trigonal Mo$_{2}$S$_{4}$SnTe$_{2}$ in P3m1
functional: rev-vdW-DF2
volume: 22.3 Å³ per atom

orthorhombic Hg$_{3}$Se$_{2}$Te in Cmc2$_{1}$, -1% strain applied along the [001] axis
functional: Stillinger-Weber (force field)
volume: 29.8 Å³ per atom

orthorhombic ordered Ge$_{0.5}$Si$_{0.5}$O$_{2}$ in Fdd2, -1.5% strain applied along the [001] axis
functional: vdW-DF-cx
volume: 15.1 Å³ per atom

trigonal CoHf$_{3}$Ni$_{2}$Si$_{3}$ in P3m1, +4.5% strain applied along the [0001] axis
functional: GGA-PBEsol
volume: 16.2 Å³ per atom

tetragonal Se$_{2}$Sn$_{2}$TiZr in P4mm, P = 3 GPa
functional: N12
volume: 19.8 Å³ per atom

trigonal ordered Cd$_{0.5}$Zn$_{0.5}$Te in P3m1
functional: GGA-PBEsol
volume: 31.1 Å³ per atom

rhombohedral Se in R$\bar{3}$m
functional: rVV10
volume: 27.0 Å³ per atom
measured: Se (P21/c): volume = 28.47 Å³/atom (173 K, diffraction)

cubic ordered NiSi$_{0.5}$Ge$_{0.5}$ in Fm$\bar{3}$m, P = 12 GPa
functional: r²SCAN
volume: 11.1 Å³ per atom

tetragonal Au$_{2}$LaLi$_{2}$ in I4/mmm, under biaxial strain of +1.6% in the (001) plane
functional: TM
volume: 20.9 Å³ per atom

tetragonal AgBr$_{2}$CsI in I4/mmm
functional: r²SCAN
volume: 34.7 Å³ per atom

tetragonal Cs$_{2}$F$_{5}$Fe in P4/mmm
functional: r²SCAN
volume: 21.8 Å³ per atom

SeO2 in Pmc21, +0.75% biaxial strain in the (100) plane
functional: HSE06+D3
volume: 15.1 Å³ per atom
measured: unstrained SeO2 (P42/mbc): volume = 14.65 Å³/atom (173 K, diffraction)